DFT (PBE) run on CaC2-type SrC2 finished: volume per atom = 19.2 A^3/atom; vs experimental value: volume 19.09 Å³/atom (diffraction)
r2SCAN meta-GGA run on CsCl-type MoTa finished: volume per atom = 16.7 A^3/atom
optB88-vdW run on K3NaF4 (Pm-3m) finished: volume per atom = 17.8 A^3/atom
DFT (PBE) run on AuGa2 (Fm-3m) finished: volume per atom = 19.9 A^3/atom; vs experimental value: volume 18.57 Å³/atom (diffraction)
MACE-MPA-0 (machine-learned potential) run on B1 SrS, uniaxial [001] strain of +0.5% finished: volume per atom = 27.9 A^3/atom; vs experimental value: unstrained SrS (Fm-3m): volume 27.14 Å³/atom (diffraction)
Stillinger-Weber (force field) run on zinc-blende ZnS (F-43m), +0.8% biaxial strain in the (001) plane finished: volume per atom = 19.9 A^3/atom; vs experimental value: unstrained ZnS (F-43m): volume 19.09 Å³/atom (diffraction)
DFT-LDA run on Ag (Fm-3m) finished: volume per atom = 15.9 A^3/atom; vs experimental value: volume 16.87 Å³/atom (diffraction)
r2SCAN meta-GGA run on cubic ZnNaF3 finished: volume per atom = 12.7 A^3/atom; vs experimental value: ZnNaF3 (Pnma): volume 11.72 Å³/atom (293 K, diffraction)
DFT (PBEsol) run on HgCs2O2 (I4/mmm) finished: volume per atom = 27.8 A^3/atom; vs experimental value: volume 27.46 Å³/atom (diffraction)
r2SCAN meta-GGA run on L12 Cu3Pt, +0.75% biaxial strain parallel to (111) finished: volume per atom = 12.6 A^3/atom
GFN1-xTB (tight binding) run on zinc-blende BN, -1.5% biaxial strain parallel to (001) finished: volume per atom = 5.8 A^3/atom; vs experimental value: unstrained BN (F-43m): volume 5.91 Å³/atom (diffraction)
DFT (PBE) run on delafossite AgInO2 (R-3m), +1.5% biaxial strain in the (0001) plane finished: volume per atom = 15.7 A^3/atom; vs experimental value: unstrained AgInO2 (R-3m): volume 14.63 Å³/atom (diffraction)